orthorhombic SeO2 (selenious anhydride) in Pmc2_1, -1% (001) biaxial strain / PET-OMAD-S+D3(BJ) (machine-learned potential) / volume 13.4 A^3/atom [experiment: unstrained SeO2 (P42/mbc): volume = 14.58 Å³/atom (139 K, diffraction)]
Fe2CoPd in P4/mmm, -0.8% uniaxial strain along [100] / RPBE / volume 13.1 A^3/atom
monoclinic Bi4NO4Br in C2/m / SevenNet-0 (machine-learned potential) / volume 19.3 A^3/atom
orthorhombic Al9Fe3Er2 in Cmcm / DFT (PBE) / volume 15.9 A^3/atom
tetragonal SnNbSr2O6 in P4/m / DFT (PBEsol) / volume 13.5 A^3/atom
L10 FeNi, at 3 GPa / DFT (PBE) / volume 11.2 A^3/atom [experiment: FeNi (P4/mmm) at ambient pressure: volume = 11.49 Å³/atom (diffraction)]
Hg3AsSe4I in P63mc / PET-MAD-S 1.6+D3(BJ) (machine-learned potential) / volume 29.0 A^3/atom
Ge2Sb2Te5 in Cm, +1.5% uniaxial strain along [001] / r2SCAN meta-GGA / volume 32.1 A^3/atom
Pb2Pd in I4/mmm / r2SCAN+rVV10 / volume 24.2 A^3/atom [experiment: Pb2Pd (I4/mcm): volume = 22.95 Å³/atom (diffraction)]
monoclinic ScYSi2O7 in C2/c, ordered C2 structure with 33% unlike-atom pairs / DFT (PBEsol) / volume 12.3 A^3/atom
rhombohedral Zn3Cd2S4Se in R3m / Stillinger-Weber (force field) / volume 22.4 A^3/atom
trigonal GeSiCSn in P3m1, at 12 GPa / DFT (PBE) / volume 16.8 A^3/atom
HfTa2 in Fd-3m / DFT (PBEsol) / volume 19.4 A^3/atom
WMo2Si6 in C222, +3% biaxial strain in the (010) plane / PET-OMat-S (machine-learned potential) / volume 14.2 A^3/atom
orthorhombic WNbCsO6 in Imma, +3% (100) biaxial strain / r2SCAN meta-GGA / volume 16.4 A^3/atom
4H-SiC in P63mc, +2.4% biaxial strain in the (0001) plane / DFT (PBE) / volume 11.0 A^3/atom [experiment: unstrained SiC (27-layer polytype, R3m): volume = 10.34 Å³/atom (diffraction)]
tetragonal ScTaO4 (scandium orthotantalate) in P-4m2 / MACE-MPA-0 (machine-learned potential) / volume 10.8 A^3/atom
cinnabar-type mercury(II) telluride / DFT-LDA / volume 28.8 A^3/atom [experiment: HgTe (F-43m): volume = 33.85 Å³/atom (diffraction)]
tetragonal Sn2NaCsCl6 in P4/mmm / DFT (PBEsol) / volume 32.9 A^3/atom
orthorhombic AgW in Cmmm / DFT-LDA / volume 15.7 A^3/atom
monoclinic MnBr2 (manganese dibromide) in C2/m / rev-vdW-DF2 / volume 26.2 A^3/atom
Ti3CrMo2N6 in P-6 / SevenNet-0 (machine-learned potential) / volume 10.6 A^3/atom
monoclinic GaInNAs in Pm, [010] axis strained uniaxially by +1% / DFT (PBEsol) / volume 18.6 A^3/atom
monoclinic W4Ta in C2/m / PET-OMat-S (machine-learned potential) / volume 16.5 A^3/atom